With LDA, we obtain for rhombohedral Si2CGe (R3m) a Fermi-level density of states of 0.193 states/eV per atom and a Fermi-surface average of vF of 7.901 10⁵ m/s. With LDA, we obtain for trigonal Ru3PtRh2 (P3m1) (ε_biax = -2% in the (0001) plane) a Fermi-level density of states of 1.146 states/eV per atom and an average in-plane stress (tensile positive) of -14.43 GPa. Calculations on L12 PdCu3 with LDA+SOC (remark: doubtful) yield a Fermi-level density of states of 0.410 states/eV per atom and a Fermi-surface average of vF of 6.619 10⁵ m/s. Calculations on MnWSb2 (P-3m1) (at 4.5 GPa) with LAK (remark: doubtful: the k-mesh, or the interpolation on it, may be too coarse) yield a Fermi-level density of states of 0.829 states/eV per atom, a Fermi-surface average of vF of 3.233 10⁵ m/s and a spin polarisation of the electronic states near the Fermi level of -24.66 %. With revPBE, we obtain for KLaRuO4 (I4mm) (+3% biaxial strain in the (001) plane) a Fermi-level density of states of 0.823 states/eV per atom, an E_strained − E_unstrained of 18.52 meV per atom and an average in-plane stress (tensile positive) of 6.188 GPa. With r²SCAN, we obtain for La2CoTiO6 (Fm-3m) a Fermi-level density of states of 0.485 states/eV per atom, a spin polarisation of the electronic states near the Fermi level of -100 % and a maximum site-projected spin moment of 2.537 μB. Measurements on La2CoTiO6 (P21/c) find an ordered moment of 2.88 μB (for Co, 1.5 K, neutron powder diffraction). With PBE+D3(BJ), we obtain for trigonal WTaS2Te2 (P3m1) a Fermi-level density of states of 0.779 states/eV per atom. With PBE, we obtain for orthorhombic cobalt monoboride (Cmcm) a Fermi-level density of states of 0.347 states/eV per atom and a Fermi-surface average of vF of 3.176 10⁵ m/s. With PBEsol, we obtain for monoclinic PtFe5 (C2/m) (at the lattice parameters of PtNi5) a Fermi-level density of states of 1.135 states/eV per atom, a spin polarisation of the electronic states near the Fermi level of -42.12 % and a maximum site-projected spin moment of 2.531 μB. Calculations on WReO6 (P4/mmm) (on the lattice of WMoO6) with SCAN yield a Fermi-level density of states of 0.161 states/eV per atom. Calculations on tetragonal SrHf3O6 (P4/mmm) with PBE yield a Fermi-level density of states of 0.547 states/eV per atom. With AM05, we obtain for orthorhombic PNbSe4 (Cmmm) a Fermi-level density of states of 0.385 states/eV per atom. With PBEsol, we obtain for trigonal IrCuAl (P3m1) a Fermi-level density of states of 0.400 states/eV per atom and a Fermi-surface average of vF of 5.646 10⁵ m/s. Calculations on rhombohedral ordered Ge0.25Sn0.375Si0.375 (R3m) (pressure: 2 GPa) with PBE+D3(BJ) yield a Fermi-level density of states of 0.028 states/eV per atom. Calculations on tetragonal aluminum (I4/mmm) with PBEsol yield a Fermi-level density of states of 0.451 states/eV per atom and a Fermi-surface average of vF of 15.12 10⁵ m/s. With r²SCAN, we obtain for hexagonal titanium digermanide (P6/mmm) (remark: doubtful) a Fermi-level density of states of 0.536 states/eV per atom.